First-principles data

Compound; Symmetry; System; measured; Method; Remark; Result
HZO; No. 4; (100) slab, t_film = 10.1 Å; -; HSE06; -; valence band maximum below the vacuum level 8.08 eV
WSSe; No. 44; 2D form, 2-layer stack; -; PBE+D3(BJ); -; valence band maximum below the vacuum level 5.05 eV
Ga2AlN3; No. 42; -; Ga2AlN3 (alloy, P63mc): band gap = 4.09 eV (film, photoluminescence peak); LDA; -; computed band gap 1.20 eV
ReSTe; No. 216; (001) slab, t_film = 5.0 Å; -; PBEsol; -; computed band gap 0.00 eV
WMoS4; Pmma; sheet, 2 layers; -; PET-MAD-S 1.6+D3(BJ) (machine-learned potential); -; cleavage energy 0.51 J/m2
indium(III) arsenide; -; slab cut parallel to the (110) plane, ca. 9 Å thick, outermost arsenic exchanged for phosphorus; -; PBEsol; -; electron affinity χ 4.24 eV
Mn2SbPSe6; No. 146; -; -; LDA; -; net spin moment 0.79 Bohr magnetons per atom
Na2KSbS4; No. 121; -; -; r2SCAN; -; "ρ 2.771 g/cc; avg. NN distance r_NN 2.602 Å; a 7.172 Å; unit-cell parameter c 7.808 Å; average distance between Na and its 4 nearest neighbours 2.906 Å; average distance between K and its 4 nearest neighbours 3.260 Å"
Nb2MoTaHfC5; No. 44; -; -; PBEsol; -; average DOS within approximately ±0.4 eV of the Fermi level 0.376 states/eV per atom
Al2CuAg; No. 187; -; -; SevenNet-0 (machine-learned potential); -; lowest zone-center optical phonon frequency (negative if imaginary) 56.95 cm^-1
In3AlN4; P3m1; (11-20) surface, 8.6 Å film; -; PBEsol; -; surface energy per unit area 1.39 J/m2
Si2CGe; No. 156; (11-20) slab, t_film = 8.6 Å; -; PBEsol; -; electron affinity χ 4.50 eV
Ag2Mg; No. 227; -; -; PET-OMat-S (machine-learned potential); -; bulk modulus B_0 65 GPa
bct tin; No. 139; (110) slab, t_film = 10.0 Å; -; LDA; -; average DOS within approximately ±0.2 eV of the Fermi level 0.487 states/eV per atom
CuInTe2; I-42d; (110) surface, 8.7 Å film; bulk CuInTe2 (chalcopyrite, I-42d): band gap = 0.96 eV (300 K); HSE06; -; computed direct band gap 1.592 eV
TlIn; Imma; (110) surface, 8.4 Å film; -; MACE-MPA-0 (machine-learned potential); -; surface energy per unit area 0.25 J/m2
Fe5Mn; No. 10; (100) slab, t_film = 7.2 Å; -; PBEsol; doubtful; surface energy per unit area 3.17 J/m2
Sn2AuPd; No. 164; (11-20) slab, t_film = 8.3 Å; -; PBEsol; -; workfunction 4.55 eV
niningerite (magnesium sulphide); -; neutral O interstitial (O_{i}), 32-atom supercell, Mg-rich conditions; -; PBE+D3; doubtful: it includes the strain energy of another functional's geometry; defect formation energy -0.65 eV
wurtzite AlSb; P63mc; (11-20) surface, 8.8 Å film; -; PBE+D3(BJ); doubtful: it includes the strain energy of another functional's geometry; surface energy per unit area 0.67 J/m2
Ag5HgSn2; Pm; In substituting for Sn (site 1 of 2), 1 in 8; -; PBEsol; -; substitution energy E_sub -0.20 eV
SbVS4; No. 187; Pb substituting for Sb (Pb_{Sb}), on 1 of 4 sublattice sites; -; vdW-DF-cx; doubtful: it includes the strain energy of another functional's geometry; substitution energy E_sub 0.66 eV
PdCoTe4; No. 10; neutral B interstitial (B_{i}), -1.6% biaxial epitaxial strain on (001), i.e. {10-10} of the hexagonal parent, 24-atom simulation cell; -; r2SCAN; -; average DOS within approximately ±0.4 eV of the Fermi level 0.424 states/eV per atom
PtK2C2; No. 164; (11-20) slab, t_film = 5.1 Å; -; MACE-MPA-0 (machine-learned potential); -; surface energy per unit area 0.22 J/m2